First-principles data

Formula & Symmetry & Case & observed & Theory & Remark & V/N [A^3/atom] \\
\hline
CdZn3O4 & P-4m2 & -2.25% biaxial strain in the (001) plane & - & rSCAN & - & 12.7 \\
UCo₂Ni₂In & P-4m2, #115 & - & - & DFT-PBEsol & - & 13.6 \\
LuCo3CuC & P6/mmm & +0.8% uniaxial strain along [0001] & - & DFT-PBEsol & - & 11.5 \\
IF₅ & Cmc2₁, #36 & - & IF5 (C2/c): volume = 15.91 Å³/atom (diffraction) & r2SCAN+D3(BJ) & doubtful: two programs disagree under rev-vdW-DF2 & 15.6 \\
Li2PbF6 & R3 & - & - & DFT-r2SCAN & - & 12.2 \\
Mg2Pb3S3Se2 & R-3m & - & - & r2SCAN+SOC & - & 23.9 \\
PbO2 & I41/amd & - & PbO2 (P42/mnm): volume = 13.88 Å³/atom (diffraction) & DFT-PBEsol & - & 16.1 \\
HfMoWN₃ & Imm2, #44 & pressurized to 5 GPa & - & DFT-r2SCAN & - & 11.0 \\
HgInN3O6 & R3 & - & - & DFT-PBEsol & - & 14.8 \\
W₆PtAl & P4/mmm, #123 & - & - & DFT-r2SCAN & - & 15.6 \\
FeZr₂Ga₂ & P4/mbm, #127 & - & - & MS-PBEl & - & 17.5 \\
LuAuPd4 & F-43m & - & - & DFT-r2SCAN & - & 17.0 \\
Ag₂SiTe₃ & Cc, #9 & - & - & DFT-HSE06 & - & 30.5 \\
NbCo₂Pt & Fm-3m, #225 & - & - & DFT (LDA) & doubtful & 12.7 \\
KLaSn2O6 & I-42m & +1% biaxial strain in the (001) plane & - & DFT-r2SCAN & - & 13.5 \\
MoCl₃ & Pm-3m, #221 & pressurized to 1 GPa & MoCl3 (C2/c) at ambient pressure: volume = 22.32 Å³/atom (diffraction) & SCAN & - & 26.6 \\
Mg₄La₄N₄SO₃ & Cm, #8 & +1.5% (001) biaxial strain & - & DFT-HSE06 & - & 17.6 \\
Cu₂CdGeSe₂Te₂ & C2, #5 & -0.8% (010) biaxial strain & - & DFT-PBEsol & - & 25.1 \\
BaLi₄P₂ & R-3m, #166 & - & - & r2SCAN+rVV10 & - & 19.1 \\
Ca₅P₈ & C2/m, #12 & +1% (001) biaxial strain & - & SevenNet-0 (machine-learned potential) & - & 22.9 \\
FePd₃Cu & Cmcm, #63 & - & - & DFT-PBEsol & - & 13.5 \\
beta-oxygen (O) & - & pressurized to 1.5 GPa & - & rev-vdW-DF2 & doubtful: the pseudopotential, basis or grid may have caused an error & 15.0 \\
Eu₆Pt₂Au & P-31m, #162 & - & - & DFT-r2SCAN & - & 35.0 \\
ScSb5Te9 & P3m1 & - & - & r2SCAN+D3(BJ) & - & 32.3 \\